Simulation summary

| compound | symmetry | case | functional | remark | result | experiment |
|---|---|---|---|---|---|---|
| ScRhPb | Pnma, No. 62 | - | DFT-PBEsol | - | lowest ω_opt(Γ) (< 0 if imaginary) 54.09 cm⁻¹ | - |
| CsY5S8 | C2/m, No. 12 | -1.2% biaxial strain in the (001) plane | DFT (r2SCAN) | - | largest Cs–ligand distance in the first coordination shell 4.159 angstrom; lattice strain perpendicular to the (001) planes 0.913 % | - |
| GeSb2Se4 | - | two-dimensional structure | HSE12s | doubtful | E_vac − E_CBM 4.68 eV | - |
| FeNi2Ge | Fm-3m, No. 225 | - | DFT (r2SCAN) | - | formation energy from the elements -0.16 eV/atom | FeNi2Ge (alloy, Pm-3m): formation enthalpy = -103.2 kJ/mol (high-temperature direct reaction calorimetry) |
| TiNb2Ru4Al | R3m, No. 160 | R3m order with 25% unlike pairs | DFT (r2SCAN) | - | mass density 9.312 g/cm^3; ⟨d_NN⟩ 2.645 angstrom; cell parameter a 4.367 angstrom; unit-cell parameter c 43.07 angstrom | - |
| NiV2O6 | Cmmm | on the lattice of NiTa2O6 | DFT-PBEsol | - | computed E_gap 0.00 eV | - |
| Nb3W2Mo2 | R-3m, No. 166 | - | HISS | - | computed E_gap 0.00 eV | - |
| CsLiZnS2 | I-4m2, No. 119 | - | PET-MAD-S 1.6 (machine-learned potential) | - | G_H 22.39 GPa; Hill-averaged Young's modulus 54.29 GPa; elastic modulus C11 77.03 GPa; elastic modulus C12 6.41 GPa; elastic modulus C13 16.78 GPa; elastic modulus C33 51.34 GPa | - |
| In12C2P3N | P1, No. 1 | +2.4% biaxial strain in the (001) plane | DFT-PBEsol | - | computed E_gap 0.00 eV | - |
| ScIn2Al2N5 | R3m, No. 160 | - | PET-OMat-S (machine-learned potential) | - | lowest ω_opt(Γ) (< 0 if imaginary) 59.46 cm⁻¹ | - |
| Rh6ZnPt | Cmmm, No. 65 | - | DFT-PBEsol | - | lowest ω_opt(Γ) (< 0 if imaginary) 116.2 cm⁻¹ | - |
| MoAl4 | I4/m, No. 87 | - | PET-MAD-S 1.6 (machine-learned potential) | doubtful: the cell is unstable against strain in DFT | G_H 89.61 GPa; Hill-averaged Young's modulus 215.4 GPa; elastic modulus C11 220.2 GPa; elastic modulus C12 54.25 GPa; elastic modulus C13 71.36 GPa; elastic modulus C33 253.6 GPa | - |
| LaY5Bi6 | C2/m | -2.4% uniaxial strain along [100] | DFT-PBEsol | - | D(E) averaged from about 0.4 eV below to about 0.4 eV above E_F 0.182 states/eV per atom; strain energy E_s 3.296 meV atom⁻¹; uniaxial tensile stress (negative in compression) -1.404 GPa | - |
| IrCo5 | P-62m, No. 189 | +1.2% shear strain between [1-100] and [0001] | DFT-PBEsol | - | total magnetic moment per atom 1.32 μB/atom | - |
| CoPt | P4/nmm, No. 129 | - | DFT-PBEsol | - | bulk modulus K 258 GPa | - |
| MnCr2Co3 | C2/m, No. 12 | - | hybrid DFT (HSE06) | - | D(E) averaged from about 0.2 eV below to about 0.2 eV above E_F 0.562 states/eV per atom | - |
| actinium(III) oxide (Ac2O3) | P-3m1, No. 164 | -3% biaxial strain in the (0001) plane, other dimensions held | OFR2 | - | electron band mass 0.90 m₀ | - |
| CaAuO2 | Cmmm, No. 65 | on the lattice of SrAuO2 | MS2 | - | D(E) averaged from about 0.2 eV below to about 0.2 eV above E_F 0.066 states/eV per atom | - |
| La2PdAuAg4 | P1, No. 1 | P1 order with 67% unlike pairs | hybrid DFT (HSE06) | - | computed E_gap 0.00 eV | - |
| C10H10O4Te2 | P-1, No. 2 | at 1 GPa | SG4 | - | computed E_gap 2.30 eV | - |
| Sr2AuAsO6 | C2/m, No. 12 | +0.75% biaxial strain in the (010) plane | DFT-PBEsol | doubtful | hole eff. mass (directional harmonic avg.) 3.069 m₀ | - |
| RbLiGeF6 | P312, No. 149 | - | DFT (r2SCAN) | doubtful | hole eff. mass (directional harmonic avg.) 7.917 m₀ | - |
| Y2Pd2O5 | P4_2/m, No. 84 | - | optB88-vdW | - | computed smallest direct gap 1.473 eV | - |
| FePt3 | I4/mmm | -1.5% biaxial strain in the (001) plane | r²SCAN+rVV10 | - | mean in-plane stress σ_∥ (positive = tensile) -4.923 GPa | - |
| Al2GaPAs2 | Imm2, No. 44 | +6.75% shear strain between [100] and [001] | DFT-PBEsol | - | hole eff. mass (directional harmonic avg.) 0.228 m₀; strain energy E_s 17.26 meV atom⁻¹; τ 3.725 GPa | - |
| nitrogen (N) | R-3c, No. 167 | at 1 GPa | rev-vdW-DF2 | doubtful: the pseudopotential, basis or grid may have caused an error | cell volume per atom 17.4 A^3/atom | - |
| Sc6Se5 | C2/m, No. 12 | - | DFT-PBEsol | without LO-TO splitting | highest Γ-point phonon frequency 277 cm⁻¹ | - |
| Ti5In3 | P6_3/mcm, No. 193 | - | DFT (r2SCAN) | - | formation energy from the elements -0.13 eV/atom | - |
| bismuth selenochloride (BiSeCl) | P2_1/m, No. 11 | - | HSEsol | - | computed E_gap 1.58 eV | - |
| CoPt3Al2 | P4mm, No. 99 | - | MACE-MPA-0 (machine-learned potential) | - | lowest ω_opt(Γ) (< 0 if imaginary) 40.84 cm⁻¹ | - |
| Sr5CaO6 | C2/m | -1% biaxial strain in the (010) plane | hybrid DFT (HSE06) | - | computed smallest direct gap 4.912 eV; strain energy E_s 2.274 meV atom⁻¹; mean in-plane stress σ_∥ (positive = tensile) -2.032 GPa | - |
| FeIrNiGa | F-43m, No. 216 | - | TM | - | cell volume per atom 12.6 A^3/atom | - |